First-principles data

the study of a defect in HSE06 (with r2SCAN's lattice and size correction) gives Sn on Ga's site in Ga2SiTe [I-42d] a donor ionisation energy E$_C$ − E$_D$ calculated with HSE06 of 0.11 eV, a HSE06 defect acceptor level above the VBM of 1.35 eV and a deepest defect energy level above the VBM or below the CBM, whichever is closer (DFT-HSE06) of 0.11 eV.
r2SCAN meta-GGA predicts that Zn$_4$Ni$_2$Ti$_5$ [I4/mmm] has a ΔE$_f$ of -0.26 eV atom⁻¹.
r2SCAN meta-GGA predicts that interstitial N in Mo3Si4 [I4/mmm] has an E$_b$ of one added N atom of -1.87 eV, a volume change on inserting one N atom of 10.9 Å^3 and a change in total magnetic moment of the cell on adding one N atom of 0.00 μ_B.
DFT (PBEsol) predicts that WTb$_{16}$P$_{15}$ [Im-3m] has a ΔE$_f$ of -1.38 eV atom⁻¹.
r2SCAN for the defects, against the other code's G0W0 band edges predicts that chalcopyrite MgGeP$_2$ has a p-type limit of E$_F$ − E$_V$(G0W0) of 0.77 eV and an n-type Fermi-level limit below the G₀W₀ conduction band edge of 0.01 eV.
DFT (PBEsol) predicts that BiSc2O2 [I4/mmm] has a volume of 16.7 Å^3/atom.
r2SCAN meta-GGA predicts that Co$_2$Fe$_8$Si [R-3m] has a ΔE$_f$ of -0.16 eV atom⁻¹.
r2SCAN meta-GGA predicts that the (110) surface plane of Ga$_6$Ra$_5$O$_{14}$ [Cmc2$_1$] has an ionization energy of 4.08 eV.
In experiments on WCoSr2O6 (P21/c), the volume is 12.39 Å³/atom (diffraction). r2SCAN+U gives monoclinic double perovskite WCoSr$_2$O$_6$ a volume of 12.5 Å^3/atom.
B3LYP gives LuGa31O48 [R3] a ΔE$_f$ of -1.99 eV atom⁻¹.
r2SCAN meta-GGA gives GaIr$_3$La$_6$ [P2$_1$/m] a ΔE$_f$ of -0.70 eV atom⁻¹.
r2SCAN meta-GGA gives the (201) surface of HfMnSi [Pnma] an electron work function of 3.94 eV.